Simulation summary

At the HSE level, ZrO2 in I4/mmm shows a calculated smallest valence-to-conduction band separation at the same k-point of 4.84 eV and a bandgap calculated with spin–orbit coupling (SOC) of 4.27 eV. Measurements on ZrO2 (P21/c) find a band gap of 5.5 eV. Measurements on ZrO2 (monoclinic, P21/c) find a smallest direct gap of 5.3 eV (electron energy loss spectroscopy).